With PBEsol+DMFT, we obtain for Mn<sub>4</sub>PAs<sub>3</sub> [Pm] (+3.6% [001] uniaxial strain, lateral dimensions fixed) a maximum long-time d-shell magnetic moment in the paramagnetic phase of 1.623 Bohr magnetons, a largest unscreened (instantaneous) d-shell local moment of 2.430 Bohr magnetons and a quasiparticle mass enhancement 1/Z of 3.239.
Calculations on C2H4N2Se2 [P21/c] with r2SCAN+D3(BJ) (remark: doubtful) yield a hole effective mass (harmonic mean over directions) of 1.276 m₀.
Calculations on Sc3Ni2Hg [P4/mmm] with HSE12s yield an average volume per atom of 17.7 Å³/atom.
Calculations on monostrontium ruthenate [P2<sub>1</sub>/m] with MACE-MPA-0 (machine-learned potential) yield a lowest optical phonon frequency at Γ (imaginary shown as negative) of 86.03 1/cm.
With r2SCAN+rVV10, we obtain for silver chromium thiophosphate [P2/c] (remark: not the ground state) a largest local spin magnetic moment μ<sub>spin</sub> of 3.024 Bohr magnetons.
With r2SCAN+SOC, we obtain for RuCu<sub>3</sub>Al<sub>3</sub> [R3m] an electronic density of states near the Fermi level (within about 0.2 eV) of 0.519 states/eV per atom.
With rev-vdW-DF2, we obtain for GeSc2S2Te2 [Pmm2] (at 0.5 GPa) (remark: doubtful) an electronic density of states near the Fermi level (within about 0.4 eV) of 0.119 states/eV per atom.
Calculations on magnesium ditantalate [C2/m] (lattice fixed to that of MgV<sub>2</sub>O<sub>6</sub>) with r2SCAN yield an optical transition energy (median) of 9.238 eV.
Calculations on NaLiCrO<sub>4</sub> [I-4] with PBEsol yield an effective mass of electrons of 5.71 m₀.
Calculations on RbMgCrF<sub>6</sub> [P312] with PBEsol+SOC yield a largest local spin magnetic moment μ<sub>spin</sub> of 2.797 Bohr magnetons and a largest orbital moment magnitude on any atom of 0.037 Bohr magnetons.
Calculations on InCuAl<sub>2</sub>O<sub>4</sub> [P-6m2] (under uniaxial strain of -2.25% in the [11-20] direction) with r2SCAN yield an average volume per atom of 10.7 Å³/atom.
Calculations on Sn<sub>2</sub>Ge<sub>9</sub>Si<sub>5</sub> [R3m] with r2SCAN yield an average volume per atom of 23.3 Å³/atom.
Calculations on Ag<sub>3</sub>Au<sub>3</sub>Sn<sub>2</sub> [R3m] with r2SCAN yield a ρ of 12.41 g cm⁻³, a mean nearest-neighbor separation of 2.874 Å, a unit-cell edge length a of 4.766 Å, a c-axis lattice parameter of 23.50 Å and a mean distance between the Au site and its first-shell neighbors of 3.072 Å.
With r2SCAN, we obtain for Cd<sub>2</sub>PbSiSb<sub>4</sub> [I-42m] a ρ of 5.879 g cm⁻³, a mean nearest-neighbor separation of 2.702 Å, a unit-cell edge length a of 6.439 Å, a c-axis lattice parameter of 12.91 Å and a mean distance between the antimony site and the 4 closest atoms of 2.796 Å.
As measured, unstrained ScCuO2 (3-layer polytype, R-3m) has an optical gap of 3.88 eV (powder, UV-vis absorption spectra). Calculations on 2H-ScCuO<sub>2</sub> ([11-20], [1-100] shear strain component = +1.5%) with HSE06 yield a calculated smallest valence-to-conduction band gap at the same k-point of 3.798 eV, a strain energy of 0.699 meV/atom and a shearing stress (τ) of 1.166 GPa.
With EAM (force field), we obtain for Fe<sub>4</sub>PtPd<sub>3</sub> [P4/mmm] a B<sub>0</sub> of 182 GPa.
Calculations on Cu3AuPd6 [C2] with r2SCAN yield a ΔE<sub>f</sub> of -0.08 eV/atom.
Calculations on KCuH<sub>3</sub> [I4/mmm] with WC yield a ΔE<sub>f</sub> of -0.05 eV/atom.
With r2SCAN, we obtain for CaCoNiGe<sub>2</sub> [I-4m2] a polycrystalline longitudinal sound velocity of 5.279 km/s, a polycrystalline shear wave velocity of 3.039 km/s and an elastic-constant Debye temperature T<sub>D</sub> of 396.1 K.
Calculations on Cu<sub>2</sub>MnHfS<sub>4</sub> [I-42m] with PBEsol yield a hole effective mass (harmonic mean over directions) of 1.099 m₀ and a largest local spin magnetic moment μ<sub>spin</sub> of 3.940 Bohr magnetons.
Calculations on vanadium monotelluride [Cmcm] (biaxially strained by +2% in the (001) plane, cell otherwise fixed) with PBEsol yield a total magnetic moment per atom of 0.00 Bohr magnetons per atom.
When FeN (F-43m) is measured, a = 4.307 Å (diffraction). Calculations on zinc-blende FeN [F-43m] with PBEsol yield a ρ of 6.320 g cm⁻³, a mean nearest-neighbor separation of 1.813 Å, a unit-cell edge length a of 4.187 Å and a mean distance between the iron site and the 4 closest atoms of 1.813 Å.
With r2SCAN, we obtain for YLuNi2In4 [Amm2] (remark: doubtful) an electronic density of states near the Fermi level (within about 0.2 eV) of 0.415 states/eV per atom.
With r2SCAN, we obtain for Li4HF3 [Pm-3m] (remark: doubtful: the differences between the cells may be largely numerical noise or rounding) a hole effective mass (harmonic mean over directions) of 2.082 m₀.